Within r²SCAN+rVV10, BaAu$_{2}$Se$_{2}$ (barium gold selenide) (Pnma) is found to have a volume of 28.8 Å³/atom. Ba$_{3}$AgCoFeO$_{8}$ (Cm) was studied in r²SCAN+U, where its volume equals 15.6 Å³/atom. vacancy-ordered double perovskite caesium hafnium chloride was studied in HSEsol, where its volume equals 31.3 Å³/atom. Within r²SCAN+D4, PSI$_{3}$ (P2$_{1}$/m) is found to have a volume of 41.0 Å³/atom. Within r2SCAN meta-GGA, chromium dinitride (Fd-3m) (non-spin-polarized) is found to have a volume of 20.5 Å³/atom. Within r²SCAN+rVV10, MnSb2Se4 (C2/m) is found to have a volume of 26.1 Å³/atom. Within r2SCAN meta-GGA, Na$_{3}$GdO$_{2}$(O$_{2}$) (P6$_{3}$/mmc) is found to have a volume of 13.2 Å³/atom. Within r²SCAN+U, NiFe2F7 (C2) is found to have a volume of 11.9 Å³/atom. Ce$_{2}$ZnAs$_{4}$ (cerium zinc arsenide) (P-4m2) was studied in DFT (PBE), where its volume equals 22.6 Å³/atom. Mg2MnN2 (C2/m) was studied in r2SCAN meta-GGA, where its volume equals 11.8 Å³/atom. SrRu$_{2}$Ge$_{2}$ (strontium ruthenium germanide) (I4/mmm) was studied in r2SCAN meta-GGA, where its volume equals 19.3 Å³/atom. Within r2SCAN meta-GGA, Ra$_{2}$OSe (P4/nmm) is found to have a volume of 32.5 Å³/atom. Within r²SCAN+rVV10, AuI2Cl (P21/m) is found to have a volume of 31.8 Å³/atom. Within r2SCAN meta-GGA, ZrTaC$_{2}$ (zirconium tantalum carbide) (P6$_{3}$/mmc) is found to have a volume of 12.0 Å³/atom. Within DFT (PBE), KNaBe$_{2}$N$_{2}$ (potassium sodium beryllium nitride) (Aea2) is found to have a volume of 13.7 Å³/atom. CuVF$_{4}$ (copper vanadium fluoride) (I4$_{1}$md) was studied in r²SCAN+rVV10, where its volume equals 11.7 Å³/atom. Within r²SCAN+rVV10, CsNa$_{2}$Br$_{3}$ (cesium sodium bromide) (Immm) is found to have a volume of 33.4 Å³/atom. (CNCl)4(CCl4) (I-4) was studied in r²SCAN+D4, where its volume equals 23.4 Å³/atom. Ac2MgSiO6 (Fm-3m) was studied in HSE06 hybrid DFT, where its volume equals 11.6 Å³/atom. In experiments on P4S5 (P21/m), the volume is 23.20 Å³/atom (diffraction). Within r²SCAN+D4, β-tetraphosphorus pentasulfide is found to have a volume of 23.2 Å³/atom. Within r²SCAN+rVV10, KPrI$_{6}$ (potassium praseodymium iodide) (P2/m) is found to have a volume of 45.0 Å³/atom. Measurements on MnCoSi (Pnma) find a volume of 12.27 Å³/atom (diffraction). Within DFT (PBE), orthorhombic MnCoSi (Pnma) is found to have a volume of 11.9 Å³/atom. Within r2SCAN meta-GGA, La$_{5}$CuS$_{4}$ (lanthanum copper sulfide) (Cm) is found to have a volume of 25.9 Å³/atom. In the lab, BiVO4 (Pbcn) shows a volume of 13.44 Å³/atom (diffraction). Within DFT (PBE), bismuth vanadium tetraoxide (P2$_{1}$/m) is found to have a volume of 16.4 Å³/atom. CrTiO3 (R3c) was studied in r²SCAN+rVV10, where its volume equals 9.9 Å³/atom. Experiment gives Cs2GeF6 (Fm-3m) a volume of 20.18 Å³/atom (diffraction). Within r2SCAN meta-GGA, caesium hexafluorogermanate (Fm-3m) is found to have a volume of 20.1 Å³/atom. Within r²SCAN+U, Na$_{2}$RuVO$_{6}$ (sodium ruthenium vanadium oxide) (P1) is found to have a volume of 10.7 Å³/atom. Within r2SCAN meta-GGA, LiNiP (lithium nickel phosphide) (P4/nmm) (non-spin-polarized) is found to have a volume of 13.3 Å³/atom. In the lab, Zr2Ni2Sn (P4/mbm) shows a volume of 17.05 Å³/atom (diffraction). intermetallic Zr$_{2}$Ni$_{2}$Sn (P4/mbm) was studied in DFT (PBE), where its volume equals 17.4 Å³/atom. Within HSEsol, Cs$_{2}$CuH$_{3}$ (cesium copper hydride) (P6$_{3}$/mmc) is found to have a volume of 24.1 Å³/atom. Within r²SCAN+rVV10, calcium manganese oxide (R-3) is found to have a volume of 11.4 Å³/atom. Cs$_{4}$PtO$_{4}$ (cesium platinum oxide) (C2/m) was studied in r²SCAN+rVV10, where its volume equals 23.7 Å³/atom.